DFT results

| Formula | Space group | Functional | Result | expt. |
|---|---|---|---|---|
| B2 NiAl | Pm-3m | GGA-PBE | average volume per atom 12 Å3/atom | volume 11.96 Å³/atom (diffraction) |
| defect chalcopyrite ZnGa2S4 | I-4 | B3LYP | cell parameter a 5.431 Å; cell length c 10.593 Å | a = 5.274, c = 10.44 Å (defect chalcopyrite, 298 K, structure assignment uncertain) |
| cesium yttrium cadmium selenide (CsYCdSe3) | Cmcm, #63 | vdW-DF-cx | average volume per atom 31 Å3/atom | volume 30.91 Å³/atom (153 K, diffraction) |
| hexagonal CuSe | - | DFT-LDA | formation energy per atom -0.1 eV/atom | formation enthalpy -39.6 kJ/mol (at 298 K, by calorimetry) |
| Tl2Ba2CaCu2O8 | I4/mmm | MS2 | Cu spin moment 0.53 Bohr magnetons | - |
| spinel Ge3N4 | - | PBE0 | second-order elastic constant C33 421 GPa; second-order elastic constant C44 248 GPa; second-order elastic constant C66 248 GPa | - |
| Cr2(SO4)3 | R-3, #148 | r²SCANh | average volume per atom 12 Å3/atom | volume 12.30 Å³/atom (diffraction) |
| body-centered cubic K | - | revPBE | rigidity modulus μ of the isotropic aggregate 1.13 GPa; E (polycrystalline average) 3.03 GPa; Poisson's ratio (polycrystalline average) 0.339; second-order elastic constant C11 3.6 GPa; second-order elastic constant C12 2.9 GPa; second-order elastic constant C13 2.9 GPa | shear modulus 1.3 GPa (bcc), Young's modulus 3.54 GPa (bcc, 90 K), Poisson's ratio 0.35 (bcc), C11 3.7 GPa (300 K), C12 3.14 GPa (bcc, single crystal, 298 K) |
| wakefieldite (CeVO4) | - | r²SCAN+rVV10 | rigidity modulus μ of the isotropic aggregate 37.6 GPa; E (polycrystalline average) 101 GPa; Poisson's ratio (polycrystalline average) 0.349; second-order elastic constant C11 206 GPa; second-order elastic constant C12 29.0 GPa; second-order elastic constant C13 69.4 GPa | - |
| KYbSiS4 | P2_1, #4 | GGA-PBEsol | calculated energy gap 0.0 eV | KYbSiS4 (monoclinic): band gap 2.34 eV (single crystal) |
| monoclinic Fe4Al13 | - | PBE+D3 | cell parameter a 15.278 Å; b 7.931 Å; cell length c 12.285 Å; crystallographic angle β 107.69 degrees | a = 15.495, b = 8.084, c = 12.491 Å (monoclinic, powder XRD, on the paper's own axes) |
| trippkeite CuAs2O4 | - | r²SCAN+rVV10 | second-order elastic constant C33 171 GPa; second-order elastic constant C44 17.7 GPa; second-order elastic constant C66 31.9 GPa | - |